Simulation summary

When CoCu11 in C2/m (+4.5% biaxial strain in the (010) plane) is calculated with PBEsol, the average volume per atom is 11.9 Å³ per atom.

Experimentally, PtFe (P4/mmm) has a net moment of 1.7 μB/atom. We ran revTPSS on L10 PtFe in #123 and found that its magnetic moment is 1.64 μ_B/atom.